1. Ca2SiP4 (No. 122): GW (G₀W₀@r2SCAN) theoretical band gap 1.55 eV
2. Fe2MnP6 (No. 58): PBE largest atomic moment 0.96 μB, lead of parallel spins over the best other order 7 meV per magnetic atom
3. Sr2Fe2O5 (Ima2): r2SCAN density 5.02 g/cm³, energy above competing phases -22 meV/atom, cohesive energy 5.40 eV/atom
4. V2LiF7 (No. 15): r2SCAN+U swelling with the Li, against the emptied crystal -1.4 %, mean voltage for removing all the Li 4.48 V, mean binding energy of the Li 4.48 eV per atom, energy above rivals with all the Li removed 23 meV per atom, energy above rivals once emptied of Li 23 meV per atom
5. Hg4O2BrF (No. 1): r2SCAN+rVV10 theoretical band gap 0.99 eV
6. Mg3LaN3 (No. 162): r2SCAN formation energy -0.89 eV/atom
7. Ga2EuH8 (No. 2): r2SCAN density 4.01 g/cm³, energy above competing phases 58 meV/atom, cohesive energy 2.60 eV/atom
8. tetragonal spinel V2MnO4 (No. 141): r2SCAN volume 10.9 Å³/atom [observed: V2MnO4 (Fd-3m): volume = 11.04 Å³/atom (diffraction)]
9. elpasolite LuNaRb2F6: r2SCAN electronic permittivity by r2SCAN 2.07
10. PoTeSe (No. 160): r2SCAN+rVV10 exfoliation energy 18.8 meV/Å²
11. LaBi2NiReO9 (P21): r2SCAN+U (remark: the magnetic order is undecided) magnetic moment 0.14 μB/atom
12. theophrastite (nickel hydroxide): HSE06 volume 8.0 Å³/atom [observed: volume = 7.80 Å³/atom (293 K, diffraction)]